Crystal; Symmetry; Case; expt.; Theory; Remark; Result
TiCu2; Cmcm, #63; -; -; RPA@r2SCAN; -; E_f -0.10 eV atom⁻¹
Sr2AgCuAs2; P-6m2, #187; -; -; SevenNet-0 (machine-learned potential); -; "Voigt–Reuss–Hill shear modulus 20.75 GPa; Hill-averaged Young's modulus 54.98 GPa; elastic constant C11 96.80 GPa; elastic constant C12 56.32 GPa; elastic constant C13 30.89 GPa; elastic constant C33 63.39 GPa"
CuAu-ordered AgInS2; -; -; AgInS2 (chalcopyrite, I-42d): density = 4.97 g/cm³; r²SCAN; -; "lattice constant a 4.021 Å; c lattice constant 6.074 Å; crystal density 4.849 g/cc; ⟨dNN⟩ 2.504 Å"
BSi2P; I-42d; -; -; GGA-PBEsol; -; average volume per atom 15.1 Å3/atom
Cu3Al; I4/mmm, #139; with the lattice vectors of Co3Al; -; GGA-PBEsol; without LO-TO splitting; highest Γ-point phonon frequency 349 cm⁻¹
Si2CN4; Aea2, #41; -2.4% uniaxial strain parallel to [100]; -; r²SCAN; -; calculated minimum direct energy gap 4.933 eV
Al3NPAs; P3m1; -; -; GGA-PBEsol; -; B0 95 GPa
ScZrGe; P4/nmm, #129; -; -; HSE; -; average volume per atom 20.9 Å3/atom
La2NiPtZn; Cm; -; -; PET-OMat-S (machine-learned potential); -; average volume per atom 21.9 Å3/atom
Rb2CsKAg4S4; C2/m, #12; +2% (100) biaxial strain; -; CHGNet 0.3.0 (machine-learned potential); without LO-TO splitting; highest Γ-point phonon frequency 191 cm⁻¹
FeB2; Pnma, #62; external pressure of 20 GPa; FeB2 (P6/mmm) at ambient pressure: volume = 8.12 Å³/atom (diffraction); GGA-PBEsol; -; average volume per atom 6.7 Å3/atom
IrSnTe; P2_1/c, #14; (001) in-plane biaxial strain of -4.5%, no out-of-plane cell relaxation; -; HSE; -; calculated minimum direct energy gap 1.105 eV
Sn3Ge8Si; P3m1, #156; -; -; r²SCAN; -; lowest zone-center optical phonon frequency (negative if imaginary) 34.83 cm⁻¹
Ba2AlTaO6; Fm-3m, #225; +1% uniaxial strain parallel to [001]; -; r²SCAN; -; "elastic strain energy 0.622 meV/atom; uniaxial stress σ (positive in tension) 1.742 GPa"
YZnAsS; R-3m, #166; with the lattice vectors of YZnPS; -; rVV10; -; calculated Eg 0.84 eV
AlBiO3; C2/m, #12; +2% (001) biaxial strain; -; DD-r2SCANH; -; calculated minimum direct energy gap 5.225 eV
V2S5; P21/m; +0.5% biaxial strain in the (001) plane; -; r2SCAN+D3(BJ); without LO-TO splitting; highest Γ-point phonon frequency 560 cm⁻¹
Cu2GaAlTe4; I-4, #82; -; Cu2GaAlTe4 (alloy, I-42d): band gap = 1.65 eV (film, optical absorption); HSE; -; calculated Eg 1.54 eV
Al3PSb2; I-4m2, #119; -1% (110) biaxial strain; -; PET-OMAD-S+D3(BJ) (machine-learned potential); -; average volume per atom 24.9 Å3/atom
NaLiTiF6; P312, #149; -; -; GW (G₀W₀@r2SCAN); -; calculated Eg 8.99 eV
VIr2Zn; P4/mmm; +2% biaxial strain in the (001) plane, other dimensions held; -; r2SCAN+rVV10; -; "N(E) within ~0.2 eV of EF 0.747 states/eV per atom; average Fermi velocity 4.737 10⁵ m/s"
Pd2AgAs; Fm-3m; -; -; GGA-PBEsol; -; lowest zone-center optical phonon frequency (negative if imaginary) 105.2 cm⁻¹
Ga8NP7; P-4m2, #115; -; -; PET-OMat-S (machine-learned potential); -; E_f -0.37 eV atom⁻¹
Ti8Mg3Cd; C2/m, #12; -; -; HSE; -; average volume per atom 18.6 Å3/atom